Calculated properties

Q: What does PBEsol give for the (11-20) surface of LiBiO3 (R-3c) (8.1 Å film)?
A: The average nearest-neighbour interatomic distance is 1.968 Å, the film thickness (nucleus to nucleus) is 7.307 Å and the shortest interatomic contact is 1.863 Å.

Task: estimate the B3LYP result for Cd(Al) in Sc2InAlN4 (Pmm2, No. 25) (1/4 substitution) (remark: doubtful: a missing or small moment may come from starting with too little spin, or none).
Answer: calculated largest gap near EF 2.422 eV, net spin magnetic moment per cell 0.000 μ_B and maximum atom-resolved spin moment 0.000 μ_B

Task: estimate the PET-OMat-S+D3(BJ) (machine-learned potential) result for V(Sc)^{×} in YScAlN3 (P3m1, No. 156) (24-atom host supercell, chemical potentials taken from the elemental phases).
Answer: formation enthalpy 9.65 eV

Task: estimate the MACE-MPA-0 (machine-learned potential) result for MnCoPdNi (Pmm2, No. 25).
Answer: bulk elastic modulus 163 GPa

Task: estimate the optB88-vdW result for Bi(Se) (site 6 of 6) in ordered Sn0.125Ge0.875Se (Cm, No. 8) (1/16 substitution) (remark: doubtful: it includes the strain energy of another functional's geometry).
Answer: ΔE_sub 1.95 eV

Task: estimate the PET-OMat-S (machine-learned potential) result for V(Ge)^{×} (site 3 of 3) in Ge3Si11 (Cm, No. 8) (germanium-rich, 56 atoms/cell).
Answer: formation enthalpy 3.42 eV

Q: What does Buckingham (force field) give for titania-II (Pbcn, No. 60)?
A: The volume is 10.0 Å3/atom.
Experiment gives TiO2 (P42/mnm) a volume of 10.41 Å³/atom (diffraction).

Q: What does revPBE+D3(BJ) give for Sn2NBr (Pmn21)?
A: The calculated smallest direct gap is 0.487 eV.

Q: What does PBEsol give for a (010) thin film of titanium monosilicide (film thickness ~8 Å)?
A: The density of states N(E) averaged over approximately EF ± 0.2 eV is 0.851 states/eV per atom.

Q: What does revPBE+D3(BJ) give for a 2D sheet of zinc thiogallate (R-3m, No. 166) (2L)?
A: The hole effective mass (harmonic mean over directions) is 0.607 m_0.

Q: What does PET-OMat-S (machine-learned potential) give for CaBe2CS (P3m1, No. 156)?
A: The bulk elastic modulus is 93 GPa.

Task: estimate the revPBE result for RuWO5 (Pm, No. 6).
Answer: density of states N(E) averaged over approximately EF ± 0.4 eV 0.273 states/eV per atom

Task: estimate the LDA result for C14 YOs2.
Answer: density of states N(E) averaged over approximately EF ± 0.4 eV 0.934 states/eV per atom

Task: estimate the PBE result for ordered Ge0.5Si0.5S2 (I-4, No. 82).
Answer: calculated largest gap near EF 2.325 eV and calculated energy gap between occupied and unoccupied states 2.325 eV

Q: What does PBE0@PBE give for ordered Al0.75Ga0.25N (Pm-3m, No. 221)?
A: The calculated largest gap near EF is 3.883 eV and the calculated energy gap between occupied and unoccupied states is 3.883 eV.
Measurements on Al0.75Ga0.25N (alloy, wurtzite, P63mc) find a band gap of 5.25 eV (film, 300 K, deep-UV photoluminescence).

Q: What does r2SCAN give for SrZn2N2 (P-3m1, No. 164)?
A: The volume is 13.5 Å3/atom.